Hf2TiCrN4 (hafnium titanium chromium nitride) (space group Pmm2), -1.6% (100) biaxial strain
functional: DFT-PBEsol
density of states within about 0.2 eV of the Fermi energy: 0.400 states/eV per atom
near-EF spin polarization: 6.46 %
largest on-site spin moment: 1.996 μB
E_strained − E_unstrained: 10.13 meV atom⁻¹
half-trace of the in-plane stress tensor (compression negative): -9.422 GPa

Nb2ReSe4Te2 (space group P3m1)
functional: vdW-DF
density of states within about 0.2 eV of the Fermi energy: 0.919 states/eV per atom

NbRu3 (space group I4/mmm), -2.4% uniaxial strain along [001]
functional: DFT-r2SCAN
density of states within about 0.2 eV of the Fermi energy: 1.042 states/eV per atom
avg. Fermi velocity vF: 4.539 10⁵ m/s
E_strained − E_unstrained: 7.254 meV atom⁻¹
uniaxial stress σ (positive in tension): -5.933 GPa

Cu2ZnGeSTe3 (space group Cm), +1.2% biaxial strain in the (001) plane
functional: DFT-r2SCAN
density of states within about 0.2 eV of the Fermi energy: 0.039 states/eV per atom
E_strained − E_unstrained: 1.557 meV atom⁻¹
half-trace of the in-plane stress tensor (compression negative): 0.867 GPa

Au-Sn compound Au5Sn (space group R32), +3% (0001) biaxial strain
functional: optB88-vdW
remark: doubtful: the k-mesh, or the interpolation on it, may be too coarse
density of states within about 0.2 eV of the Fermi energy: 0.346 states/eV per atom

NbV2Se4Te2 (space group P3m1)
functional: HSE06+D3(BJ)
density of states within about 0.2 eV of the Fermi energy: 0.136 states/eV per atom
near-EF spin polarization: 11.50 %
largest on-site spin moment: 1.367 μB

Nb3Cu (space group Cmmm)
functional: DFT-r2SCAN
density of states within about 0.2 eV of the Fermi energy: 0.770 states/eV per atom
avg. Fermi velocity vF: 4.365 10⁵ m/s
Hill-averaged shear modulus GH: 47.84 GPa
Young's modulus (Voigt–Reuss–Hill average): 131.2 GPa
Poisson's ratio (Voigt–Reuss–Hill average): 0.371
speed of sound (longitudinal, polycrystalline): 5.206 km s⁻¹

TaP (tantalum phosphide) (space group Fm-3m)
functional: DFT-PBEsol
density of states within about 0.2 eV of the Fermi energy: 0.661 states/eV per atom
avg. Fermi velocity vF: 7.363 10⁵ m/s
Hill-averaged shear modulus GH: 81.37 GPa
Young's modulus (Voigt–Reuss–Hill average): 214.9 GPa
energy per atom referenced to the I41md structure: 536.1 meV atom⁻¹
Poisson's ratio (Voigt–Reuss–Hill average): 0.321

MoN (molybdenum mononitride) (space group P6_3/mmc), -1.5% (11-20) biaxial strain
functional: DFT-r2SCAN
density of states within about 0.2 eV of the Fermi energy: 0.352 states/eV per atom
half-trace of the in-plane stress tensor (compression negative): -12.08 GPa

Nb2V2C3N (space group R-3m)
functional: DFT-PBEsol
density of states within about 0.2 eV of the Fermi energy: 0.405 states/eV per atom
Hill-averaged shear modulus GH: 193.8 GPa
Young's modulus (Voigt–Reuss–Hill average): 483.2 GPa
elastic tensor component C11: 574.5 GPa
elastic tensor component C12: 170.3 GPa
elastic tensor component C13: 206.9 GPa

ordered Al0.5Ga0.5B2 (space group Immm)
functional: DFT-PBEsol
density of states within about 0.2 eV of the Fermi energy: 0.135 states/eV per atom

Mn3Ga (space group P63/mmc), at 6 GPa
functional: rMGGAC
remark: not the ground state; doubtful: the cells may be in different spin or electronic states, so their differences needn't come from the stated change
density of states within about 0.2 eV of the Fermi energy: 0.965 states/eV per atom
near-EF spin polarization: -14.12 %
largest on-site spin moment: 2.409 μB
observed: Mn3Ga (I4/mmm) at ambient pressure: ordered moment = 2 μB (powder, for Mn, neutron diffraction)

Co-Pt-Ni compound CoPt3Ni4 (space group Imm2), +2% (100) biaxial strain
functional: DFT (LDA)
density of states within about 0.2 eV of the Fermi energy: 1.497 states/eV per atom
near-EF spin polarization: -47.16 %
largest on-site spin moment: 1.789 μB

IrHgS4 (iridium mercury sulfide) (space group P2/m)
functional: DFT-PBEsol
density of states within about 0.2 eV of the Fermi energy: 0.451 states/eV per atom

BaPbCoGe2 (barium lead cobalt germanide) (space group I4mm), at the lattice parameters of BaPbRhGe2
functional: r²SCAN+rVV10
density of states within about 0.2 eV of the Fermi energy: 0.566 states/eV per atom

Ti2TaS2Se4 (space group P3m1)
functional: OFR2
density of states within about 0.2 eV of the Fermi energy: 0.358 states/eV per atom

CaTiPt6 (space group P4/mmm)
functional: rMS-RPBEl
density of states within about 0.2 eV of the Fermi energy: 0.688 states/eV per atom

ScGe2 (scandium digermanide) (space group Cmcm), -0.8% (001) biaxial strain
functional: HISS
density of states within about 0.2 eV of the Fermi energy: 0.289 states/eV per atom
E_strained − E_unstrained: 1.253 meV atom⁻¹
half-trace of the in-plane stress tensor (compression negative): -1.368 GPa

Y2Pt5P2 (yttrium platinum phosphide) (space group P4/mmm)
functional: DFT (LDA)
remark: doubtful
density of states within about 0.2 eV of the Fermi energy: 0.339 states/eV per atom

RuCo2NiAl2 (space group P3m1), at 2.5 GPa
functional: DFT-r2SCAN
density of states within about 0.2 eV of the Fermi energy: 0.577 states/eV per atom
near-EF spin polarization: -39.72 %
largest on-site spin moment: 1.214 μB

Zr-W compound Zr3W (space group Immm)
functional: DFT-r2SCAN
density of states within about 0.2 eV of the Fermi energy: 0.963 states/eV per atom
avg. Fermi velocity vF: 3.933 10⁵ m/s

Ga3SbSTe5 (space group R3m)
functional: r²SCAN+D3(BJ)
density of states within about 0.2 eV of the Fermi energy: 0.291 states/eV per atom

FeNi5As (iron nickel arsenide) (space group P4/mmm)
functional: DFT-PBEsol
density of states within about 0.2 eV of the Fermi energy: 0.506 states/eV per atom
near-EF spin polarization: -18.65 %
largest on-site spin moment: 2.998 μB
magnetocrystalline anisotropy energy E_MCA (positive favors an easy axis): -0.016 meV atom⁻¹
uniaxial magnetocrystalline anisotropy constant Ku (positive for easy axis): -0.215 MJ/m³
orbital moment of the most magnetic element: 0.055 μB

UCu2P2 (space group P-3m1), +0.75% biaxial strain in the (10-10) plane
functional: DFT-r2SCAN
density of states within about 0.2 eV of the Fermi energy: 0.338 states/eV per atom
near-EF spin polarization: 93.16 %
largest on-site spin moment: 2.066 μB
observed: unstrained UCu2P2 (P-3m1): ordered moment = 2 μB (for U)

Y3RuSn3Ge2 (yttrium ruthenium tin germanide) (space group P-62m), ε_[1-100] = +1.5%, uniaxial
functional: DFT (LDA)
density of states within about 0.2 eV of the Fermi energy: 0.525 states/eV per atom

Cu-Ag-Au-In compound CuAg3Au3In3 (space group P3m1), at the lattice parameters of CuNi3Au3In3
functional: DFT (LDA)
density of states within about 0.2 eV of the Fermi energy: 0.318 states/eV per atom

Zr-Pt-Ga compound Zr3PtGa5 (space group P-62m)
functional: DFT-PBEsol
density of states within about 0.2 eV of the Fermi energy: 0.551 states/eV per atom

Ba2FePtO6 (barium iron platinum oxide) (space group Fm-3m), +0.8% (110) biaxial strain
functional: OFR2
density of states within about 0.2 eV of the Fermi energy: 0.468 states/eV per atom
near-EF spin polarization: -35.29 %
largest on-site spin moment: 3.747 μB

Nb (space group Im-3m), -1.6% biaxial strain in the (110) plane
functional: optB88-vdW
density of states within about 0.2 eV of the Fermi energy: 1.587 states/eV per atom
avg. Fermi velocity vF: 5.416 10⁵ m/s
E_strained − E_unstrained: 3.770 meV atom⁻¹
half-trace of the in-plane stress tensor (compression negative): -1.865 GPa

Rh-Pd compound Rh2Pd3 (space group R-3m), ε_[1-100] = +0.8%, uniaxial
functional: DFT-r2SCAN
density of states within about 0.2 eV of the Fermi energy: 1.667 states/eV per atom
E_strained − E_unstrained: 0.561 meV atom⁻¹
uniaxial stress σ (positive in tension): 1.734 GPa

Rh-Au-Sn compound Rh4AuSn3 (space group P4/mmm)
functional: DFT-PBEsol
density of states within about 0.2 eV of the Fermi energy: 0.418 states/eV per atom

Au8Ge (gold germanide) (space group I4/mmm)
functional: DFT-r2SCAN
remark: doubtful
density of states within about 0.2 eV of the Fermi energy: 0.292 states/eV per atom